Sc2ZrAs2S2 (Pmmm) (-3% biaxial strain in the (010) plane) was studied in LDA, where its theoretical band gap equals 0.00 eV.

EuCo₂Al₉ (P6/mmm, no. 191) (external pressure of 10 GPa) was studied in PBE (remark: doubtful), where its DOS within ~0.4 eV of EF equals 0.466 states/eV per atom and its spin polarization around the Fermi energy equals 56.76 %.

Within PBEsol, Sc₂In₂AlN₅ (Imm2, no. 44) is found to have an enthalpy of formation of -0.94 eV/atom.

Within HSE06@PBE, Pb₈S₂Se₃Te₃ (Pmm2, no. 25) is found to have a theoretical lowest direct band-gap energy E_dir of 0.841 eV.

Pd₄Cu₅Sn₃ (P3m1, no. 156) (with the lattice vectors of Ni₄Cu₅Sn₃) was studied in PBE, where its theoretical band gap equals 0.00 eV.

HfPdSi (Pnma, no. 62) (external pressure of 10 GPa) was studied in PET-MAD-S 1.6+D3(BJ) (machine-learned potential), where its wavenumber of the lowest-lying optical phonon at the Brillouin zone centre (negative if imaginary) equals 119.0 cm^-1.

tetragonal perovskite SRO (I4/mcm, no. 140) was studied in PBEsol, where its volume per atom equals 11.9 Å^3/atom. As measured, SrRuO3 (Pnma) has a volume of 12.08 Å³/atom (diffraction).

Within r2SCAN, InBN2 (C2/m) (remark: doubtful: the gap is so narrow that the bands may be inverted) is found to have a harmonic mean of the directional hole effective masses of 1.224 m0.

ordered AlP₀.₅As₀.₅ (R3m, no. 160) (external pressure of 4 GPa) was studied in PBEsol, where its conduction-band effective mass equals 0.30 m0.

GaAlSe3 (Cm) was studied in PBEsol, where its harmonic mean of the directional hole effective masses equals 0.741 m0.

Within RPBE, sodium yttrium sulfide (NaYS₂) (R3̄m, no. 166) is found to have a volume per atom of 23.9 Å^3/atom. Experimentally, NaYS2 (R-3m) has a volume of 22.49 Å³/atom (302 K, diffraction).

Within LDA, NiCu₂Al (P2/m, no. 10) (+1% (001) biaxial strain, out-of-plane dimension fixed) is found to have a theoretical band gap of 0.00 eV.